| crystal | space group | case | functional | remark | result | measured |
|---|---|---|---|---|---|---|
| ordered In0.5Al0.5P0.5As0.5 | R3m, rhombohedral | - | PBE+D3(BJ) | - | softest optical mode frequency at q = 0 (negative if unstable) 66.14 cm-1 | - |
| GaSc3O6 | R3, rhombohedral | -1.5% biaxial strain parallel to (11-20) | vdW-DF | - | computed bandgap 4.32 eV | - |
| AlCuNi | F-43m, cubic | - | PET-OMat-S (machine-learned potential) | without LO-TO splitting | highest-frequency Γ mode without LO–TO splitting 288 cm-1 | - |
| Al5B2As7 | R3m, rhombohedral | - | DFT-r2SCAN | - | crystallographic density D_x 3.970 g/cm3; average nearest-neighbor distance 2.295 Å; lattice constant a 3.845 Å; cell parameter along the c axis 66.73 Å; avg. 1NN shell distance (As site) 2.358 Å | - |
| WMoSeTe3 | P3m1 | -2.4% biaxial strain in the (0001) plane, other dimensions held | rev-vdW-DF2 | - | total energy per atom referenced to zero strain 16.14 meV per atom; average in-plane stress (tensile positive) -4.622 GPa | - |
| ZrTa6C7 | R-3m | -1% uniaxial strain along [0001] | PET-OMAD-S (machine-learned potential) | - | V/N 11.1 Å³ per atom | - |
| LaCu2 | P6/mmm | - | DFT-PBE | - | V/N 20.8 Å³ per atom | volume 20.81 Å³/atom (diffraction) |
| ordered Hf0.5Ti0.5SiO4 | Pmmm, orthorhombic | -4.5% biaxial strain parallel to (010) | PET-OMAD-S+D3(BJ) (machine-learned potential) | - | total energy per atom referenced to zero strain 93.24 meV per atom; average in-plane stress (tensile positive) -37.68 GPa | - |
| AlMn2Nb | Fm-3m, cubic | - | DFT-PBEsol | - | N(E) within ~0.2 eV of E_F 0.763 states/eV per atom; ⟨v_F⟩ 2.339 10⁵ m/s; spin polarization around the Fermi energy -92.56 %; largest local spin magnetic moment μ_spin 1.156 μB | - |
| ordered Mo0.5W0.5O2 | Cmmm, orthorhombic | - | DFT-PBEsol | - | crystallographic density D_x 8.712 g/cm3; average nearest-neighbor distance 1.963 Å; lattice constant a 6.967 Å; lattice constant b 6.992 Å; cell parameter along the c axis 2.690 Å; average nearest-neighbor distance at the 6-coordinate Mo site 2.019 Å | - |
| ordered Si3.5Ge1.5C2 | Imm2, orthorhombic | - | DFT (LDA) | - | N(E) within ~0.4 eV of E_F 0.160 states/eV per atom | - |
| Na6NP | P-6m2, hexagonal | - | DFT-PBEsol | without LO-TO splitting | highest-frequency Γ mode without LO–TO splitting 279 cm-1 | - |
| delta-MoN | P63mc | -2% uniaxial strain along [0001] | DFT-r2SCAN | doubtful: the average over energy may be far from the value at the Fermi level itself, and can even change the other way | N(E) within ~0.4 eV of E_F 0.353 states/eV per atom | - |
| CrMoB8 | C2/m | on the lattice of CrMnB8 | DFT-PBEsol | - | average nearest-neighbor distance 1.758 Å; average nearest-neighbor distance at the 12-coordinate Mo site 2.186 Å | - |
| Zr3O | R-3c, rhombohedral | uniaxial [0001] strain of +1.5%, laterally clamped | DFT-PBE | - | computed bandgap 0.00 eV | - |
| ordered CdS0.5Se0.5 | P-4m2, tetragonal | +2% uniaxial strain parallel to [100] | GW (G0W0 from PBE) | - | computed bandgap 1.24 eV | - |